Calculated properties

| crystal | symmetry | case | theory | remark | result | measured |
|---|---|---|---|---|---|---|
| Ti3Zn2Cd | Cmmm | - | SOGGA | - | atomic volume 15.8 A^3/atom | - |
| V2MoRh | Fm-3m | - | vdW-DF2 | doubtful | mean magnitude of the group velocity on the Fermi surface 2.093 10⁵ m/s | - |
| SrCdO2 | R-3m | - | GGA-PBEsol | without LO-TO splitting | maximum zone-center phonon frequency (no LO-TO splitting) 429 1/cm | - |
| Ta3Sn | Pm-3n | -1.5% uniaxial strain along [111] | DFT-LDA | - | atomic volume 18.0 A^3/atom | unstrained Ta3Sn (Pm-3n): volume = 18.36 Å³/atom (diffraction) |
| InGa2Al3As6 | P3m1 | +4.5% biaxial strain in the (0001) plane, other dimensions held | r²SCAN | without LO-TO splitting | maximum zone-center phonon frequency (no LO-TO splitting) 358 1/cm | - |
| Mn2NiPt9 | P-3m1 | (0001)-plane biaxial strain: +2.4% | PBEsol+SOC | - | electronic DOS in a window of about ±0.4 eV centered on the Fermi energy 1.132 states/eV per atom; maximum local spin moment 3.667 Bohr magnetons; max. abs. orbital moment on a single atom 0.022 Bohr magnetons | - |
| beta-lead dioxide | - | (110)-plane biaxial strain: +1% | r²SCAN | - | strain energy 3.282 meV atom⁻¹; mean in-plane normal stress in the tension-positive convention 3.644 GPa | - |
| CsKRb2Mg4As4 | I4mm | - | HSE | - | enthalpy of formation -0.76 eV atom⁻¹ | - |
| CsCaLaCl6 | P312 | - | vdW-DF3-opt1 | doubtful | harmonic mean of the directional hole effective masses 2.189 m_0 | - |
| BaZnOS | P3m1 | - | DFT-LDA | - | calculated smallest direct gap 2.426 eV | - |
| TiFeO3 | Amm2 | - | mBEEF | - | electronic DOS in a window of about ±0.2 eV centered on the Fermi energy 0.312 states/eV per atom; spin polarisation in the vicinity of the Fermi level -91.27 %; maximum local spin moment 3.664 Bohr magnetons | TiFeO3 (R-3): ordered moment = 4 μB (for Fe, approximate, neutron diffraction) |
| Cs2KRbAu2P2 | Pm | at 4 gigapascals | mBJ | - | calculated electronic band gap 1.31 eV | - |
| RbBa2O6At | R-3 | - | HISS | - | calculated smallest direct gap 4.635 eV | - |
| Ni2SnSb | P-6m2 | ε_biax = +2.4% in the (0001) plane, all other strains zero | LAK | - | calculated electronic band gap 0.00 eV | - |
| BaLu2O4 | Fd-3m | on the lattice of BaY2O4 | r2SCAN50 | - | calculated smallest direct gap 7.976 eV | - |
| YTaAs | I4/mmm | (001)-plane biaxial strain: +0.75% | optB88-vdW | - | atomic volume 20.7 A^3/atom | - |
| Ca4SeSF4 | Cmmm | - | WC | - | enthalpy of formation -3.38 eV atom⁻¹ | - |
| ZnAl2SeTe3 | P1 | uniaxial [001] strain of -2.25%, laterally clamped | HSE | - | calculated electronic band gap 2.46 eV | - |
| TaW5 | Cmmm | -3.6% [001] uniaxial strain | vdW-DF3-opt2 | - | electronic DOS in a window of about ±0.2 eV centered on the Fermi energy 0.382 states/eV per atom; strain energy 25.60 meV atom⁻¹; uniaxial stress (+ tensile, − compressive) -13.62 GPa | - |
| SrCaGe2Se4 | P2/m | - | GGA-PBEsol | - | atomic volume 24.8 A^3/atom | - |
| NaAgAl2S4 | I-4 | ε_biax = +2% in the (001) plane, all other strains zero | r²SCAN | - | strain energy 6.757 meV atom⁻¹; mean in-plane normal stress in the tension-positive convention 2.353 GPa | - |
| LuSc3In4 | I4/mmm | - | HSE | - | atomic volume 23.0 A^3/atom | - |
| Ru2CuAl3 | Pm | using the Ag2CuAl3 cell parameters | BEEF-vdW | - | electronic DOS in a window of about ±0.2 eV centered on the Fermi energy 0.841 states/eV per atom | - |
| Rb2PdF5 | P4/mmm | at 2.5 GPa | r²SCAN | - | wavenumber of the lowest-lying optical phonon at the Brillouin zone centre (negative if imaginary) 69.14 1/cm | - |